DFT results

We ran PBE0 on orthorhombic europium(III) fluoride and found that its lattice constant a is 6.634 Å, its lattice constant b is 7.029 Å and its lattice constant c is 4.402 Å. Experiment gives EuF3 (Pnma) a = 6.623, b = 7.018, c = 4.396 Å (293 K, X-ray diffraction, on the paper's own axes).
We ran PBE on lithium metagermanate (#36) and found that its bulk modulus is 68 GPa.
When chromium germanium carbide MAX phase is calculated with r²SCAN+D3 (remark: in its own antiferromagnetic order), the net magnetic moment is 0.0 μB/atom.
We ran PBE+D3 on neodymium scandate (#62) and found that its static dielectric constant is 26. As measured, it has a static permittivity of 27 (perovskite, polycrystal).